DFT results

Sc3Ga2Al3P8 (space group Cmm2)
functional: PET-OMAD-S (machine-learned potential)
lowest Γ-point phonon frequency excluding acoustic modes (imaginary reported as negative): 42.03 cm^-1

Hf2LiCl6 (space group P-31m, No. 162), P = 1 GPa
functional: DFT-r2SCAN
(V − V0)/V0: -2.517 %

C18H10Te2 (space group P21/c, No. 14)
functional: rVV10
bulk modulus: 13 GPa

Rh3TiZr2 (space group Immm, No. 71)
functional: TM
remark: doubtful: it includes the strain energy of another functional's geometry
E_form: -0.78 eV per atom

Y5AgSe8 (space group I-4), +2.25% shear strain between [001] and [100]
functional: HSE12s
calculated electronic band gap: 2.34 eV

Sc3AsS (space group P21/m, No. 11)
functional: DFT-PBEsol
calculated electronic band gap: 0.00 eV

CuLaSe2 (space group P63/mmc, No. 194)
functional: DFT-r2SCAN
volume per atom: 33.5 Å³ per atom
experimental value: CuLaSe2 (P21/c): volume = 23.06 Å³/atom (diffraction)

WTa2Ge2 (space group P4/mbm, No. 127), -3% (001) biaxial strain
functional: PET-OMAD-S (machine-learned potential)
volume per atom: 15.5 Å³ per atom

LiICl2 (space group P63/mmc)
functional: HSE06+BSE
exciton binding energy (lowest direct state): 1.041 eV

MgCoHf2 (space group F-43m, No. 216)
functional: DFT-HSE06
magnetic moment: 0.25 μB per atom

ordered Mg0.25Hg0.75S (space group R3m, No. 160)
functional: evGW0@r2SCAN
calculated smallest direct gap: 0.860 eV

Ti2Ta (space group Fd-3m, No. 227)
functional: r2SCAN+SOC
density of states within about 0.2 eV of the Fermi energy: 1.377 states/eV per atom
largest local magnetic moment (spin contribution): 0.679 Bohr magnetons
maximum absolute site-resolved orbital moment m_orb: 0.045 Bohr magnetons

ordered Al0.5In0.5Bi2Se4 (space group P2/m, No. 10), uniaxial [100] strain of -1%
functional: DFT-r2SCAN
density of states within about 0.4 eV of the Fermi energy: 0.356 states/eV per atom
strain energy Es: 0.300 meV per atom
uniaxial tensile stress (negative in compression): -0.348 GPa

Mg3SSe2 (space group P3m1)
functional: DFT-HSE06
remark: doubtful: it includes the strain energy of another functional's geometry
E_form: -1.45 eV per atom

MoHf3N3 (space group R3m, No. 160), P = 3 GPa
functional: DFT-PBEsol
density of states within about 0.2 eV of the Fermi energy: 0.747 states/eV per atom

AlTa12Si5C6 (space group P-62m, No. 189)
functional: PET-OMAD-S (machine-learned potential)
C44: 172.1 GPa
Poisson's ratio (Hill): 0.288
longitudinal sound speed in the polycrystalline material: 5.266 km/s
polycrystalline shear wave velocity: 2.872 km/s
Debye temperature (elastic): 399.2 K